DFT results

crystal	space group	system	functional	remark	average volume per atom [A^3/atom]	measured
monoclinic ordered Ge$_{0.5}$Si$_{2.5}$N$_4$	Pm	biaxially strained by +0.75% in the (001) plane	DFT (PBEsol)	-	10.9	-
trigonal MgO$_3$Zn$_2$	P-3m1	biaxially strained by +4.5% in the (0001) plane	SevenNet-0 (machine-learned potential)	-	10.5	-
W7Mo	C2/m	+2.4% biaxial strain in the (001) plane	DFT (PBEsol)	-	16.1	-
rhombohedral C$_2$MoN$_3$Ti$_4$	R3m	-	DFT-LDA	-	9.5	-
tetragonal CrN$_2$Nb	P4/mmm	uniaxially strained by -0.8% along [001]	DFT (PBEsol)	-	9.6	-
orthorhombic O$_9$Pb$_3$Sn$_2$Zr	Cmm2	-	DFT (PBE)	-	14.4	-
Mg2SnGeO6	R3	+1% uniaxial strain along [11-20]	SevenNet-0 (machine-learned potential)	-	10.9	-
tetragonal CaCuS$_2$	P4/mmm	-	r2SCAN meta-GGA	-	19.9	-
TlGaSeTe	P-3m1	-	PBE+D3(BJ)	-	29.7	-
tetragonal scandium tantalate	I4$_1$/a	-	r2SCAN meta-GGA	-	11.0	-
orthorhombic BFeNi	Fmmm	biaxially strained by -1% in the (010) plane	MACE-MPA-0 (machine-learned potential)	-	8.8	-
rhombohedral germanium monosulfide	R3m	-	DFT-LDA	-	19.1	GeS (Pnma): volume = 20.48 Å³/atom (diffraction)
monoclinic magnesium metasilicate	C2/m	-	rigid-ion Morse (force field)	-	10.2	MgSiO3 (Pbca): volume = 10.41 Å³/atom (diffraction)
orthorhombic CaGe$_2$Si$_2$Zr	Imm2	-	DFT (PBE)	-	20.3	-
CsSb2Se4	P-1	+3% biaxial strain in the (001) plane	DFT (PBEsol)	-	30.9	-
tetragonal lead titanate	-	uniaxially strained by +3.6% along [001]	r2SCAN meta-GGA	doubtful: it relaxed to a cell whose proportions differ from the given one's by over 8%	13.4	unstrained PbTiO3 (P4mm): volume = 12.68 Å³/atom (298 K, diffraction)